Simulation summary

When unstrained Mg3Sb2 (hexagonal, P-3m1) is measured, a = 4.582, c = 7.244 Å. At the GGA-PBEsol level, trigonal Mg₃Sb₂ (-1.5% biaxial strain in the (0001) plane) shows a lattice parameter a of 4.484 Å and a unit-cell edge length c of 7.228 Å.
According to SCAN, the (10-10) facet of wurtzite SiGe (P6₃mc, #186) (16.9 Å thick hydrogen-passivated film) has a calculated lowest direct band-gap energy E_dir of 0.854 eV.
According to GGA-PBE, a neutral Ag vacancy defect in 3R-AgInO₂ (28 atoms per supercell) has a net spin magnetisation per cell of 1 μ_B and a largest local magnetic moment (spin contribution) of 0.077 μ_B.
According to r2SCAN meta-GGA, Li₃PSe₂S₂ (Fmm2, #42) has a highest Gamma-point phonon wavenumber of the calculated cell of 522.6 1/cm and an enthalpy of mixing ΔH_mix from the I-42m end members Li₃PS₄ and Li₃PSe₄ of 5.052 meV/atom.
At the GGA-PBE level, Ga substituting for Si in Co₂CrSi (Fm-3m, #225) (1 in every 8 substituted) shows an electronic density of states near the Fermi level (within about 0.4 eV) of 0.637 states/eV per atom, a net spin magnetisation per cell of 31 μ_B and a largest local magnetic moment (spin contribution) of 1.931 μ_B.
According to RPBE, Nb2WCo9 (R3m) (remark: doubtful: it includes the strain energy of another functional's geometry) has a formation enthalpy of -0.09 eV atom⁻¹.
At the AM05 level, a neutral N vacancy defect (next to 3 Si) in GeSi₅N₈ (I-4, #82) (28-atom cell, chemical potentials of the pure elements) (remark: doubtful: it includes the strain energy of another functional's geometry) shows an E_f of 5.37 eV.
According to GGA-PBEsol, Sr substituting for Y in YAlO₃ (Imma, #74) (1 in every 8 substituted) (remark: doubtful: the moment doesn't fit the electron count, so bands are partly filled on this k-mesh) has a net spin magnetisation per cell of 0.546 μ_B and a largest local magnetic moment (spin contribution) of 0.067 μ_B.
At the GGA-PBE level, the (110) facet of bcc Fe (9.9 Å thick film) shows an electronic density of states near the Fermi level (within about 0.2 eV) of 1.150 states/eV per atom, a spin polarisation near the Fermi level of 21.31 % and a largest local magnetic moment (spin contribution) of 2.489 μ_B.
According to GGA-PBEsol, Sc₃In₂Ga₃BAl₃N₁₂ (P3, #143) has an effective mass of electrons of 0.25 m_0.
At the GGA-PBE level, the (10-10) facet of In₃Al₃P₃Sb₂As (P31m, #157) (12.6 Å thick film) shows a surface energy per unit area of 0.22 J m-2.
Experiment gives KO3Cl (P21/m) a volume of 17.05 Å³/atom (diffraction). According to GGA-PBEsol, monoclinic KO₃Cl has a V/N of 17.2 Å^3/atom.
According to GGA-PBE, the (110) facet of CoNiSi₂ (P4/mmm, #123) (11.8 Å thick film) has an electronic density of states near the Fermi level (within about 0.2 eV) of 0.575 states/eV per atom.
According to DFT-LDA, a slab cut parallel to the (001) plane of TiSi₂ (t ≈ 9 Å, outermost Ti atoms replaced with Ta) has an electronic density of states near the Fermi level (within about 0.2 eV) of 0.717 states/eV per atom.
According to DFT-LDA, Mg8SiGe3 (Pm-3m) (remark: doubtful: the gap is so narrow that the bands may be inverted) has an effective mass of electrons of 0.23 m_0.
According to PBE+D3(BJ), the (0001) facet of LiIn₂ (P-3m1, #164) (7.2 Å thick film) has an electronic density of states near the Fermi level (within about 0.2 eV) of 0.417 states/eV per atom.
At the r2SCAN meta-GGA level, the (001) facet of ThGe₂ (Cmcm, #63) (6.0 Å thick film) shows an average nearest-neighbor distance of 2.700 Å, a film thickness t from the outermost nuclear positions of 4.184 Å and a min. internuclear distance of 2.478 Å.
At the GGA-PBE level, MnCoPd₂ (Pmmm, #47) shows an electronic density of states near the Fermi level (within about 0.2 eV) of 0.835 states/eV per atom, an average band velocity magnitude at EF of 3.009 10⁵ m/s, a spin polarisation near the Fermi level of -62.86 %, a largest local magnetic moment (spin contribution) of 3.738 μ_B, an isotropic shear modulus μ (Hill approximation) of 66.85 GPa and an E_VRH of 174.8 GPa.
At the GGA-PBEsol level, the (100) surface of HfCoNiSi2 (I-4m2) (3.7 Å film) shows an average nearest-neighbor distance of 2.239 Å, a film thickness t from the outermost nuclear positions of 3.021 Å and a min. internuclear distance of 2.188 Å.
According to r2SCAN meta-GGA, neutral Nb on the Ta site (site 2 of 2) in TaNbN₂ (Pmm2, #25) (24 atoms per supercell) has an electronic density of states near the Fermi level (within about 0.4 eV) of 0.072 states/eV per atom.
According to r2SCAN meta-GGA, the (110) facet of Li₃Cl₂I (I4/mmm, #139) (8.2 Å thick film) (remark: doubtful) has an average nearest-neighbor distance of 2.525 Å and a min. internuclear distance of 2.376 Å.
According to rVV10, a sheet of WMoS4 (Pmma) (1 layer) (remark: doubtful: it includes the strain energy of another functional's geometry) has a formation enthalpy of -0.84 eV atom⁻¹.
According to PBE+D4, a neutral In vacancy (4-fold site) in In2CS (R3m) (28-atom cell) (remark: doubtful: the moment doesn't fit the electron count, so bands are partly filled on this k-mesh) has a net spin magnetisation per cell of 1.222 μ_B and a largest local magnetic moment (spin contribution) of 0.452 μ_B.
At the HSE06@PBE level, the (110) facet of zircon-type BNbO₄ (8.9 Å thick film) shows a calculated lowest direct band-gap energy E_dir of 4.694 eV.